| crystal | symmetry | method | remark | bulk over shear modulus | longitudinal sound speed [km/s] | transverse sound speed [km/s] | mean sound speed [km/s] | Debye temperature [K] | minimum lattice thermal conductivity [W/(m K)] | experiment |
|---|---|---|---|---|---|---|---|---|---|---|
| orthorhombic Sr-Rh-Pt compound Sr₆RhPt | Amm2 | r2SCAN+rVV10 | metallic, and in good metals electrons carry most of the heat | 1.82 | 2.86 | 1.61 | 1.79 | 160 | 0.30 | - |
| monoclinic Rh-Pt-Zn compound Rh₃Pt₄Zn₂ | C2/m | DFT-r2SCAN | metallic, and in good metals electrons carry most of the heat | 2.67 | 4.69 | 2.34 | 2.63 | 322 | 0.88 | - |
| triclinic Cl2 N3 S2 V1 | P1̄ | r2SCAN+rVV10 | - | 1.64 | 3.50 | 2.03 | 2.25 | 255 | 0.61 | - |
| tetragonal Zr-Fe-Al compound ZrFe₄Al₈ | I4/mmm | DFT-r2SCAN | metallic, and in good metals electrons carry most of the heat | 1.35 | 7.28 | 4.44 | 4.91 | 605 | 1.5 | - |
| trigonal yttrium bismuth phosphide Y₃Bi₂P | P3̄m1 | r2SCAN+rVV10 | metallic, and in good metals electrons carry most of the heat | 1.65 | 4.22 | 2.44 | 2.71 | 266 | 0.55 | - |
| orthorhombic vanadium oxide V₄O₉ | Pnma | r2SCAN+U | - | 2.51 | 6.83 | 3.49 | 3.91 | 513 | 1.5 | - |
| monoclinic Cl3 O7 Pr3 Si2 | P2₁ | DFT-r2SCAN | - | 1.94 | 5.65 | 3.12 | 3.48 | 411 | 1.0 | - |
| tetragonal C1 Mn6 N1 Sn2 | P4/mmm | DFT-r2SCAN | metallic, and in good metals electrons carry most of the heat | 1.62 | 5.04 | 2.94 | 3.26 | 404 | 1.1 | - |
| protoenstatite (MgSiO₃) | - | DFT-r2SCAN | - | 1.68 | 8.21 | 4.73 | 5.26 | 709 | 2.0 | MgSiO3 (Pbca): mean speed of sound = 5.376 km/s (measured elastic constants); MgSiO3 (Pnma): transverse speed of sound = 6.49 km/s (polycrystal, Brillouin scattering); MgSiO3 (bridgmanite, Pnma): longitudinal speed of sound = 10.94 km/s; MgSiO3 (phase not stated): Debye temperature = 710 K |
| mullite-type NdMn₂O₅ | - | r2SCAN+U | - | 2.04 | 6.86 | 3.73 | 4.16 | 547 | 1.6 | - |
| Ru2InSi | P4/mmm | DFT-r2SCAN | metallic, and in good metals electrons carry most of the heat | 2.36 | 5.80 | 3.02 | 3.38 | 413 | 1.1 | - |
| tetragonal strontium palladium copper silicide Sr₂Pd₄CuSi₃ | P4̄m2 | DFT-r2SCAN | metallic, and in good metals electrons carry most of the heat | 3.37 | 4.66 | 2.15 | 2.42 | 273 | 0.71 | - |
| cubic Tb-Mg compound TbMg | Pm3̄m | DFT-r2SCAN | metallic, and in good metals electrons carry most of the heat | 1.97 | 3.50 | 1.93 | 2.15 | 212 | 0.45 | - |
| orthorhombic erbium nickel silicide ErNiSi₂ | Cmcm | DFT-r2SCAN | metallic, and in good metals electrons carry most of the heat | 1.89 | 5.59 | 3.12 | 3.47 | 412 | 1.0 | - |
| monoclinic As2 Cu2 O7 | C2/m | DFT-r2SCAN | - | 2.15 | 5.39 | 2.89 | 3.22 | 415 | 1.2 | - |
| orthorhombic strontium calcium gold nitride SrCaAuN | Cmcm | DFT-r2SCAN | - | 1.74 | 3.95 | 2.25 | 2.50 | 267 | 0.60 | - |
| tetragonal lanthanum gold nitride LaAuN | I4/mmm | DFT-r2SCAN | - | 4.89 | 3.54 | 1.42 | 1.61 | 174 | 0.47 | - |
| monoclinic manganese tantalum oxide Mn₂Ta₂O₇ | C2/m | r2SCAN+U | - | 3.34 | 4.88 | 2.26 | 2.54 | 312 | 0.89 | - |
| monoclinic Co-Bi compound CoBi₃ | P2₁/c | r2SCAN+rVV10 | metallic, and in good metals electrons carry most of the heat | 3.10 | 2.04 | 0.97 | 1.09 | 109 | 0.25 | - |
| Ta3B2P | P63/mmc | DFT-r2SCAN | metallic, and in good metals electrons carry most of the heat | 1.48 | 6.07 | 3.62 | 4.01 | 503 | 1.3 | - |
| cubic Hf-Ni-Ga compound HfNi₄Ga | F4̄3m | DFT-r2SCAN | metallic, and in good metals electrons carry most of the heat | 2.71 | 5.24 | 2.61 | 2.92 | 374 | 1.1 | - |
| rhombohedral Zr-Ta-Ru compound Zr₃TaRu₄ | R3̄m | DFT-r2SCAN | metallic, and in good metals electrons carry most of the heat | 2.52 | 5.49 | 2.80 | 3.14 | 364 | 0.94 | - |
| monoclinic praseodymium palladium silicide PrPdSi | P2₁/c | DFT-r2SCAN | metallic, and in good metals electrons carry most of the heat | 2.35 | 4.70 | 2.45 | 2.74 | 295 | 0.70 | - |
| monoclinic Ag1 Ba1 Se1 Te2 Y1 | C2/m | r2SCAN+rVV10 | - | 1.77 | 3.48 | 1.97 | 2.19 | 209 | 0.42 | - |
| Ga5P3Te2S | Pmm2 | DFT-r2SCAN | - | 1.64 | 4.82 | 2.79 | 3.10 | 322 | 0.70 | - |
| orthorhombic Al1 Ba2 S5 Sb1 | Pnma | r2SCAN+rVV10 | - | 1.72 | 3.88 | 2.22 | 2.47 | 245 | 0.52 | - |
| tetragonal Ti-Bi compound TiBi₄ | P4/mcc | r2SCAN+rVV10 | metallic, and in good metals electrons carry most of the heat | 1.94 | 2.46 | 1.36 | 1.52 | 147 | 0.30 | - |
| tetragonal Ni-Pt compound Ni₈Pt | I4/mmm | DFT-r2SCAN | metallic, and in good metals electrons carry most of the heat | 2.16 | 5.74 | 3.07 | 3.43 | 457 | 1.3 | - |
| orthorhombic Ru-Ir compound Ru₅Ir₃ | Pmm2 | DFT-r2SCAN | metallic, and in good metals electrons carry most of the heat | 1.92 | 6.08 | 3.37 | 3.75 | 466 | 1.2 | - |
| hexagonal As1 B2 In1 Nb4 | P6̄m2 | DFT-r2SCAN | metallic, and in good metals electrons carry most of the heat | 1.60 | 6.32 | 3.69 | 4.09 | 486 | 1.2 | - |
| orthorhombic hafnium manganese boride Hf₂Mn₅B₄ | Fmmm | DFT-r2SCAN | metallic, and in good metals electrons carry most of the heat | 1.60 | 5.96 | 3.48 | 3.86 | 513 | 1.4 | - |
| monoclinic manganese nickel silicide MnNi₄Si | C2/m | DFT-r2SCAN | metallic, and in good metals electrons carry most of the heat | 2.54 | 6.17 | 3.13 | 3.51 | 471 | 1.4 | - |